Simulation summary

fcc Cu | PBEsol | cell volume per atom 11.3 Å³ per atom [observed: volume 11.60 Å³/atom (diffraction)]
Cu6SnGe [Pmm2] | PET-MAD-S 1.6 (machine-learned potential) | cell volume per atom 13.2 Å³ per atom
rhombohedral SnGe2N4 [R3m] | PBE | cell volume per atom 11.4 Å³ per atom
tetragonal HfZr2TiO8 [I-4] | PBEsol | cell volume per atom 10.8 Å³ per atom
trigonal LiAgB2Si2 [P-3m1], pressure: 1.5 GPa | MACE-MPA-0 (machine-learned potential) | cell volume per atom 13.1 Å³ per atom
monoclinic VSe4 [C2/c] | rev-vdW-DF2 | cell volume per atom 22.7 Å³ per atom
Cu3PS3 [R3c] | PBEsol | cell volume per atom 16.7 Å³ per atom
tetragonal BaSrHf2O6 [P4/mmm] | PET-MAD-S 1.6+D3(BJ) (machine-learned potential) | cell volume per atom 14.1 Å³ per atom
wurtzite GaSb [P6_3mc] | r²SCAN | cell volume per atom 28.8 Å³ per atom
Mg2ZnO3 [I4/mmm] | optB88-vdW | cell volume per atom 9.8 Å³ per atom
cubic YPb3 [Pm-3m] | PW91 | cell volume per atom 29.1 Å³ per atom [observed: volume 28.05 Å³/atom (diffraction)]
hexagonal Ga3V3N8 [P-6] | PBEsol | cell volume per atom 12.8 Å³ per atom
rhombohedral AuMnC2O6 [R-3] | MACE-MPA-0 (machine-learned potential) | cell volume per atom 11.7 Å³ per atom
cubic Ca2ZrSnO6 [Fm-3m] | LDA | cell volume per atom 12.9 Å³ per atom
monoclinic Na2EuCP2 [P2_1/c] | PBE+U | cell volume per atom 23.9 Å³ per atom
rhombohedral Al2AsSb [R3m] | revPBE+D3(BJ) | cell volume per atom 25.4 Å³ per atom
rhombohedral Pb2SeTe [R-3m] | LDA | cell volume per atom 29.5 Å³ per atom
omega-Ta [P6/mmm] | EAM (force field) | cell volume per atom 17.4 Å³ per atom [observed: Ta (P-421m): volume 18.44 Å³/atom (295 K, diffraction)]
tetragonal TeO2Se [P4/mmm] | PBEsol+U | cell volume per atom 20.8 Å³ per atom
rutile SnO2 [P4_2/mnm], biaxially strained by +2.4% in the (110) plane | SevenNet-l3i5 (machine-learned potential) | cell volume per atom 13.1 Å³ per atom [observed: unstrained SnO2 (P42/mnm): volume 11.92 Å³/atom (diffraction)]
hexagonal TiAl [P-6m2] | AM05 | cell volume per atom 16.3 Å³ per atom
monoclinic ZrHf3O8 [C2/m], pressure: 6 GPa | PBE | cell volume per atom 12.5 Å³ per atom
trigonal GeSi5 [P3m1] | GFN1-xTB (tight binding) | cell volume per atom 22.3 Å³ per atom
rhombohedral Ti5W3C4 [R3m], biaxially strained by -1% in the (0001) plane | PET-MAD-S 1.6 (machine-learned potential) | cell volume per atom 12.6 Å³ per atom